Computed values

delafossite CuInO2 (R-3m), +0.75% biaxial strain in the (11-20) plane / DFT (PBEsol) / lattice constant a 3.321 Å / lattice constant c 17.39 Å / density 6.358 g/cm³ / mean distance to the nearest neighbour 1.917 Å / shortest distance from In to its first shell of neighbours 2.185 Å / longest distance from In to its first shell of neighbours 2.198 Å; vs experiment: unstrained CuInO2 (R-3m): a = 3.292, c = 17.388 Å (diffraction)
ZrSnTe4, ultrathin sheet, +2% biaxial strain in its plane / DFT (PBE) / energy relative to the unstrained cell 5.291 meV/atom / mean in-plane stress, positive in tension 0.954 N/m
ordered NiSi0.25Ge0.75 (Pm), +1.6% biaxial strain in the (010) plane / DFT (PBE) / density of states within about 0.2 eV of the Fermi level 0.343 states/eV per atom / mean in-plane stress, positive in tension 1.874 GPa
InAlTe2 (R-3m) / SevenNet-l3i5 (machine-learned potential) / volume 29.3 Å³/atom
Al3GaP4 (P-43m) / GFN1-xTB (tight binding) / Vickers hardness (empirical estimate) 5.165 GPa / longitudinal speed of sound in a polycrystal 6.278 km/s / transverse speed of sound in a polycrystal 3.607 km/s / elastic Debye temperature 427.8 K
Li2MgSi2O6 (R-3) / GLLB-SC / hole mass (harmonic mean over directions) 3.616 m_e
Cu7Al2Ga2 (P-6m2) / DFT (PBE) / density 7.062 g/cm³ / mean distance to the nearest neighbour 2.441 Å / lattice constant a 4.148 Å / lattice constant c 10.07 Å / mean distance from the Cu site to its first shell of neighbours 2.643 Å
InB2N2As (P3m1) / r²SCAN+rVV10 / density of states within about 0.2 eV of the Fermi level 0.122 states/eV per atom
B3P2N (Cmc21) / r2SCAN meta-GGA / energy of formation -0.37 eV/atom
SiCO4 (P2) / DFT (PBEsol) / energy of formation -1.87 eV/atom
ordered CdSe0.5Te0.5 (P3m1) / DFT (PBE) (remark: without LO-TO splitting) / top optical phonon 164 cm-1
Li2TaOsO6 (R3) / DFT-LDA (remark: doubtful: it includes the strain energy of another functional's geometry) / energy of formation -2.30 eV/atom
CrPt2CoO4 (P-1), +0.8% biaxial strain in the (010) plane / DFT (PBEsol) / volume 10.5 Å³/atom
Mg6ZnS7 (R-3m) / DFT (PBE) (remark: doubtful) / hole mass (harmonic mean over directions) 1.053 m_e
Sc3AlN4 (Pm-3m) / DFT (PBEsol) / bulk modulus 218 GPa
K2CdZnAs2 (P-6m2) / DFT (PBEsol) / shear modulus (Hill average) 19.43 GPa / Young's modulus (Hill average) 48.17 GPa / elastic constant C11 90.44 GPa / elastic constant C12 38.84 GPa / elastic constant C13 8.89 GPa / elastic constant C33 32.40 GPa